DFT results

Crystal & Space group & Case & experimental value & Method & Remark & Result \\
\hline
PbZnAu$_{2}$La & P4/nmm & - & - & r2SCAN & - & N(E) within ~0.2 eV of E$_{F}$ 0.280 states/eV per atom \\
Ir$_{2}$Ta & Fd-3m & - & - & MACE-MPA-0 (machine-learned potential) & - & V/N 16.0 Å³/atom \\
InRbI$_{4}$O$_{12}$ & C2 & +1% (001) biaxial strain, out-of-plane dimension fixed & - & HSE06 & - & calculated min. direct gap 4.568 eV \\
LaPo & Fm-3m & - & - & r2SCAN+SOC & - & N(E) within ~0.2 eV of E$_{F}$ 0.762 states/eV per atom; average band velocity magnitude at E$_{F}$ 6.019 10⁵ m/s \\
PtCs$_{2}$C$_{6}$N$_{6}$ & P-31m & - & - & PBEsol & without LO-TO splitting & maximum zone-center phonon frequency (no LO-TO splitting) 2253 1/cm \\
Al$_{6}$NiPtTi$_{4}$ & Imm2 & -0.5% (001) biaxial strain & - & r2SCAN & - & V/N 15.0 Å³/atom \\
MnAg$_{2}$SiSe$_{4}$ & I-4 & - & - & PET-OMat-S (machine-learned potential) & - & elastic stiffness coefficient c$_{44}$ 19.69 GPa; highest zone-center phonon frequency of the computed cell 388.9 1/cm; polycrystalline Poisson's ratio ν (Hill average) 0.363; speed of sound (longitudinal, polycrystalline) 3.741 km s⁻¹; S-wave velocity of the polycrystalline material 1.734 km s⁻¹; θ$_{D}$^el 198.1 K \\
L10 PtFe & - & external pressure of 8 GPa & PtFe (P4/mmm): ordered moment 2.8 μB (for Fe, by neutron diffraction, on a bulk sample) & HSE03 & - & N(E) within ~0.2 eV of E$_{F}$ 0.389 states/eV per atom; spin polarization near the Fermi level -45.82 %; largest atomic spin magnetic moment 3.331 Bohr magnetons \\
W$_{2}$ZrMoC$_{4}$ & P2/m & - & - & HISS & - & V/N 10.6 Å³/atom \\
CaPdO3 & P63/mmc & at 8 GPa & - & HSE06 & - & length of lattice vector a 5.134 Å; cell parameter along the c axis 5.181 Å; crystal density 5.462 g/cc; average nearest-neighbour interatomic distance 2.084 Å; shortest O–neighbor distance in the first coordination shell 1.963 Å; longest O–X distance (X = first-shell neighbor) 1.963 Å \\
ZrTi5O8 & Cmmm & - & - & PBEsol+DMFT & - & largest long-lived d-shell local moment in the paramagnetic state 0.162 Bohr magnetons; maximum instantaneous local moment of a d shell 1.438 Bohr magnetons; QP mass enhancement 1.315 \\
PuO & R-3m & +0.8% strain applied along the [1-100] axis & - & MACE-MPA-0 (machine-learned potential) & doubtful & strain-induced change in total energy 0.462 meV per atom; uniaxial stress (tension positive) 1.224 GPa \\
PtNaO$_{6}$I & P312 & - & - & MACE-MPA-0 (machine-learned potential) & - & bulk modulus K 45 GPa \\
NbWTa$_{2}$Se$_{8}$ & P-6m2 & - & - & HSE06+D3(BJ) & doubtful: it includes the strain energy of another functional's geometry & heat of formation -0.83 eV/atom \\
Al$_{2}$MgTe$_{4}$ & I422 & external pressure of 4 GPa & - & HSEsol & - & calculated E$_{gap}$ 0.26 eV \\
FeTaB$_{2}$ & Pnma & in the unit cell of MoFeB$_{2}$ & - & r2SCAN & - & average nearest-neighbour interatomic distance 1.959 Å; avg. NN distance at the Ta site (14 neighbors) 2.543 Å \\